Calculated properties

formula & symmetry & system & method & remark & result & measured \\
\hline
Sn3O4 & P42/mbc & temperature: 300 & derived from AMSET without the carriers' screening of phonons (r2SCAN's bands fitted to HSE06's, with spin-orbit coupling), and from the phonons' Boltzmann equation (r2SCAN) & - & peak figure of merit with holes at 900 K for the lattice scaled from 300 K 0.17 & - \\
monoclinic Ni₄BeSi & C2/m, #12 & (112̄) face, ISPIN = 1 & DFT (r2SCAN) & - & surface energy 2.2 J/m² & - \\
Na2LiAu2Sn2 & P-4m2 & - & r2SCAN, for the best-conducting or the mean polarisation & - & energy of the lowest plasmon for the best-conducting or the mean polarisation 2.52 eV & - \\
Na2Ca(O2)2 & Immm & - & r2SCAN+rVV10 & - & bulk modulus 54 GPa & - \\
BiSe & Fm-3m & - & DFT (r2SCAN) & - & volume 29 Å³ per atom & volume 26.87 Å³/atom (diffraction) \\
cubic Zr₃Pt₃Sb₄ & I4̄3d, #220 & - & hybrid DFT (HSE06) & - & calculated least direct gap 1.37 eV & - \\
rhombohedral DyBO₃ & R3̄c, #167 & - & DFT (r2SCAN) & - & bulk modulus 154 GPa & - \\
MgMnB2O6 & R-3 & temperature: 300 & Boltzmann equation in PET-OMat, on a structure that the potential relaxed and DFT didn't & - & share of the lattice thermal conductivity that is tunnelling between modes at 300 K by the Boltzmann equation in a learned potential 2.00 %; share of the heat-carrying phonons' scattering that is by four-phonon collisions at 300 K by the Boltzmann equation in a learned potential 4.0 %; free path beyond which half of the heat is carried at 300 K by the Boltzmann equation in a learned potential 33.5 nm; lattice thermal conductivity along a at 300 K by the Boltzmann equation in a learned potential 21.24 W/(m K); lattice thermal conductivity along b at 300 K by the Boltzmann equation in a learned potential 21.24 W/(m K); lattice thermal conductivity along c at 300 K by the Boltzmann equation in a learned potential 11.64 W/(m K) & - \\
CuZnSe2 & R3m & - & DFT (PBEsol) & - & net magnetic moment 0.0 μB per atom & - \\
cubic ThRu₃C & Pm3̄m, #221 & - & r2SCAN+rVV10 & - & bulk modulus 242 GPa & - \\
orthorhombic CuBe₂BS₄ & Pnma, #62 & - & r2SCAN+rVV10 & - & volume 15 Å³ per atom & - \\
monoclinic Li₅Cu₃Hf₂Ti₂O₁₂ & C2, #5 & gap: HSE06, wavelength: 589, thickness: 500 & an independent-particle absorption spectrum (r2SCAN, shifted to HSE06's gap) & - & calculated height of the onset of absorption above the band gap 0.14 eV; refractive index at 589 nm 2.25; birefringence at 589 nm 0.147 & - \\
tetragonal LaMnTe₄ & P4/nmm, #129 & double counting: fixed, kelvin: 600, wavelength: 633 & r2SCAN+DMFT at 600 K with no U on the anions and a fixed double counting & - & paramagnet's gap in DMFT's optics 0.0 eV; reflectance at 633 nm by DMFT 46 %; absorption coefficient at 633 nm by DMFT 30.0 per μm; weight of the conductivity under 0.5 eV by DMFT, as a share of the bands' 88 %; solar absorptance of a metal's flat surface by DMFT 50 %; daylight transmittance of a metal's 10 nm film by DMFT 65 % & - \\
LiY3MgAs4 & R3m & - & r2SCAN+rVV10 & - & calculated band gap 0.0 eV & - \\
rhombohedral Ti₃Ni₂₀P₆ & R3m, #160 & - & DFT (r2SCAN) & - & formation energy -0.5 eV per atom & - \\
cubic Zr₃Ta₃C & Fd3̄m, #227 & - & DFT (r2SCAN) & - & bulk modulus 158 GPa & - \\
Tm6TaO12 & R-3 & - & DFT (r2SCAN) & - & volume 13 Å³ per atom & - \\
NiGaAlO4 & Imma & - & r2SCAN+U+rVV10 & - & density 5.42 g/cm³; energy above competing phases -9 meV/atom & - \\
NaMnSe2 & R-3m & - & DFT (r2SCAN) & - & largest atomic moment 4.01 μB; magnetisation 0.54 T; size of the spin polarisation at Fermi level 100 %; lead of parallel spins over the best other order 10.7 meV per magnetic atom & - \\
ZnB2Se4 & I-4 & (101) surface & DFT (r2SCAN) & may be polar & surface energy 0.5 J/m² & - \\
PdIn & Pm-3m & - & DFT (PBEsol) & - & shear modulus 35 GPa; Young's modulus 96 GPa & - \\
orthorhombic CdZn₃Sb₂Te₃ & P222₁, #17 & (210) face & r2SCAN+rVV10 & - & surface energy 0.4 J/m² & - \\
tetragonal MnCo₂Ga₄ & P4/mmm, #123 & - & DFT (r2SCAN) & - & formation energy -0.2 eV per atom & - \\
monoclinic Ta₃O₅F₄ & P2₁, #4 & - & DFT (r2SCAN) & - & spin polarisation of the current, negative for the minority spin 0.00 %; lowest plasma frequency of any direction 2.53 eV; highest plasma frequency of any direction 2.95 eV; resistivity times mean free path 25.4 10⁻¹⁶ Ω m²; resistivity times mean free path, along the best axis 23.5 10⁻¹⁶ Ω m²; resistivity times mean free path, along the worst axis 28.0 10⁻¹⁶ Ω m² & - \\
rhombohedral Sc₃O₂S₂ & R3̄m, #166 & spin-orbit: if heavy & linear response in r2SCAN & - & electron-phonon coupling λ 0.99 & - \\
monoclinic TeSeO₄ & P2₁, #4 & - & r2SCAN+rVV10 & - & volume 14 Å³ per atom & TeSeO4 (P1): volume 15.14 Å³/atom (diffraction) \\
hexagonal TiAl₂B₆ & P6/mmm, #191 & (0001) face & DFT (r2SCAN) & - & surface energy 1.1 J/m² & - \\
Mg2CdI6 & P42/mnm & temperature: 300 & PET-OMAD, anharmonic (SCPH), on a structure that the potential relaxed and DFT didn't & - & lowest static frequency in the superlattice at 300 K by SCPH in a learned potential 1 cm⁻¹; static frequency of the softest mode that doubles the cell at 300 K by SCPH in a learned potential 12 cm⁻¹; anharmonicity σ, with zero-point motion, at 300 K by SCPH in a learned potential 0.38; vibrational free energy at 300 K by SCPH in a learned potential -77.6 meV per atom; anharmonicity σ, without zero-point motion, at 300 K by SCPH in a learned potential 0.38 & - \\
Li2PdAg2 & I4/mmm & - & rev-vdW-DF2 & - & net magnetic moment 0.0 μB per atom & - \\
Mg3BiN & Pm-3m & temperature: 600, bands: hse06, carriers: holes, doping: 19 & r2SCAN's bands fitted to HSE06's (with spin-orbit coupling) & - & band gap of the bands used, in HSE06 with spin-orbit coupling 0.82 eV & - \\
tetragonal Sr₂Pt₇AlAs₃ & I4̄m2, #119 & (116) face & DFT (r2SCAN) & - & surface energy 1.0 J/m² & - \\
Al2SnTe4 & I4 & - & at 0 K, r2SCAN & - & largest clamped Pockels coefficient r 15.87 pm/V; clamped n³r in the best direction 460.8 pm/V; largest clamped n³r over the permittivity along the field 21.03 pm/V & - \\